* half-Heusler CuMgSb (No. 216), (001) biaxial strain, ε_∥ = +3%, ε_⊥ = 0: GGA-PBEsol (remark: without LO-TO splitting) ω_max(Γ) 206 cm⁻¹
* orthorhombic HMnOI (No. 26): r²SCAN total magnetic moment per atom 0.00 Bohr magnetons per atom
* Ta2Te8ICl (C2): r2SCAN0 computed E_gap 1.36 eV
* cubic SnInAg (No. 216): r²SCAN density 7.309 g/cm3, ⟨d_NN⟩ 2.931 angstrom, lattice constant a 6.770 angstrom, average of the 8 shortest interatomic distances from the In site 2.931 angstrom
* zircon-type ScPO4 (No. 141), uniaxially strained by +2.4% along [100]: GGA-PBEsol volume 10.6 Å³/atom; vs lab value: unstrained ScPO4 (I41/amd): volume = 10.43 Å³/atom (diffraction)
* tetragonal Ni4PtCo3 (No. 123): MACE-MPA-0 (machine-learned potential) c44 131.1 GPa, Poisson's ratio (Voigt–Reuss–Hill average) 0.294, longitudinal sound velocity v_l (polycrystalline) 5.834 km s⁻¹, shear sound speed (polycrystalline) 3.152 km s⁻¹, θ_D^el 461.3 K
* trigonal AlFeNaH6 (No. 149): WC computed E_gap 1.00 eV
* HgPbSTe (R3m): r²SCAN density 6.725 g/cm3, ⟨d_NN⟩ 2.779 angstrom, lattice constant a 4.296 angstrom, lattice parameter c 26.29 angstrom, mean distance between the Pb site and its first-shell neighbors 3.014 angstrom
* monoclinic MoVS4 (No. 12): rVV10 DOS within ~0.4 eV of E_F 0.579 states/eV per atom
* In3Se4 (R-3m), -3.6% uniaxial strain along [1-100]: HSE06+D3(BJ) volume 23.7 Å³/atom
* trigonal RhTeBr (No. 156): LDA Hill shear modulus 17.41 GPa, VRH-averaged elastic modulus E 44.95 GPa, c11 103.9 GPa, c12 38.89 GPa, c13 23.25 GPa
* monoclinic CaBaSeTe (No. 8): r2SCANh computed E_gap 2.50 eV